First-principles data

SrCu₂Ga in Fm3̄m | DFT (r2SCAN) | volume: 19 Å³/atom; vs expt.: SrCu2Ga (R-3m): volume = 20.96 Å³/atom (diffraction)
GeVO(PO₄) in P1̄ | r2SCAN+U | bulk elastic modulus: 42 GPa
BaCaMgP2 in P3m1 | DFT (r2SCAN) | ρ_calc: 3.11 g/cm3 | energy relative to competing phases: 58 meV per atom | E_coh: 3.73 eV atom⁻¹
AsTe₂ in C2/m | hybrid DFT (HSE06) | calculated energy band gap: 0.0 eV
Ba2ZnGe2O7 in P-421m | r2SCAN+U | ρ_calc: 5.09 g/cm3 | energy relative to competing phases: -22 meV per atom
NiTaO₄ (110) in P2/c | DFT (r2SCAN) | ionisation energy: 6.6 eV
Zr₂Cu₇ in C2/m | DFT (r2SCAN) | bulk elastic modulus: 152 GPa
ordered Cd₀.₇₅Zn₀.₂₅S in P4̄3m | HSEsol | volume: 23 Å³/atom